## trigonal WSSe (No. 164), freestanding sheet, 2L
PBE0@PBE results
calculated smallest direct gap: 2.906 eV
experiment: WSSe (alloy, P63/mmc): optical gap = 1.77 eV (1 layer, micro-photoluminescence peak)

## orthorhombic SnSi2 (No. 74), (100) face, H-terminated 8.1 Å slab
vdW-DF results
calculated smallest direct gap: 0.892 eV

## ordered Ga0.5Al0.5N, (11-20)-oriented slab, ca. 8 Å thick, outermost aluminum exchanged for yttrium
PBEsol results
calculated smallest direct gap: 1.741 eV

## GaAl3PSb3 (Cm), (010) surface, 6.3 Å film
PW91 results
remark: doubtful: the gap is so narrow that the bands may be crossed or inverted
calculated smallest direct gap: 0.099 eV

## Si3GeSn2 (Imm2), (100) surface, 8.2 Å film, hydrogen-capped
PBE results
calculated smallest direct gap: 0.987 eV

## CdHg4S5 (Imm2), (100) surface, 4.2 Å film
HSE06 results
calculated smallest direct gap: 2.242 eV

## orthorhombic ordered Mg0.5Zn0.5F2 (No. 65), (100) face, 10.1 Å thick
HSE06@PBE results
calculated smallest direct gap: 6.583 eV

## orthorhombic sodium bismuth sulfide (No. 43), (100) face, 10.2 Å thick
WC results
calculated smallest direct gap: 1.062 eV
experiment: NaBiS2 (alloy, Fm-3m): band gap = 1.4 eV (nanostructure, optical absorption)

## monoclinic Sc5GaN6 (No. 12)
WC results
calculated smallest direct gap: 0.433 eV

## InAlSb2 (R3m), (11-20) surface, 6.8 Å film
HSE06@PBE results
calculated smallest direct gap: 0.881 eV

## hexagonal lanthanum oxide (No. 164)
HSE06@PBE results
calculated smallest direct gap: 5.851 eV
experiment: La2O3 (C-form, Ia-3): optical gap = 5.6 eV (film, onset of strong absorption, UV absorption edge)

## zinc-blende SnC (F-43m), (110) surface, 9.0 Å film, hydrogen-capped
MS2 results
calculated smallest direct gap: 1.842 eV

## Si2CGe (Pmn21), (100) surface, 11.7 Å film
r2SCAN results
remark: doubtful: the gap is so narrow that the bands may be crossed or inverted
calculated smallest direct gap: 0.484 eV

## SnGeS2Se2 (P2/m)
HSE03 results
remark: doubtful: the step to a band edge, which was taken from another method's bands, may not hold here
calculated smallest direct gap: 0.827 eV

## CuPt-type Ga0.5In0.5As, (11-20) face, 4.2 Å thick
r2SCAN+D3(BJ) results
calculated smallest direct gap: 2.091 eV
experiment: bulk Ga0.5In0.5As (alloy, F-43m): band gap = 0.81 eV

## w-indium nitride, (11-20) face, 7.1 Å thick
HSE06+D3(BJ) results
calculated smallest direct gap: 1.329 eV
experiment: bulk InN (wurtzite, P63mc): band gap = 0.69 eV (298 K)

## monoclinic yttrium chloride (No. 12)
HSE06@PBE results
calculated smallest direct gap: 6.157 eV

## zinc-blende CuCl (F-43m), (110) surface, 7.5 Å film
r2SCAN+D3(BJ) results
calculated smallest direct gap: 1.756 eV
experiment: bulk CuCl (F-43m): band gap = 3.4 eV (0 K)

## orthorhombic BaSiN2 (No. 64), (001) face, 11.3 Å thick
PBEsol results
calculated smallest direct gap: 2.196 eV
experiment: bulk BaSiN2 (Cmce): optical gap = 4.1 eV (roughly, at an unstated temperature)

## epsilon-indium monoselenide, freestanding sheet, 1 layer thick
HSE06@PBE results
calculated smallest direct gap: 2.372 eV
experiment: InSe (P-6m2): optical gap = 2.84 eV (film, 1 layer, 300 K, photoluminescence)

## tetragonal hafnium oxide
PBE results
calculated smallest direct gap: 4.952 eV
experiment: HfO2 (phase not stated): smallest direct gap = 5.9 eV

## lonsdaleite (carbon), (0001) face, H-terminated 10.4 Å slab
HSE06@PBE results
calculated smallest direct gap: 3.118 eV
experiment: bulk C (diamond, Fd-3m): smallest direct gap = 7.02 eV (single crystal, 295 K, type IIb, optical)

## hexagonal tin dioxide (No. 186), freestanding sheet, 5L
HSE06@PBE results
calculated smallest direct gap: 3.560 eV
experiment: bulk SnO2 (P42/mnm): band gap = 3.6 eV (bulk)

## hexagonal aluminum monoxycarbide (No. 187), (11-20) face, 6.9 Å thick
PBEsol results
calculated smallest direct gap: 2.485 eV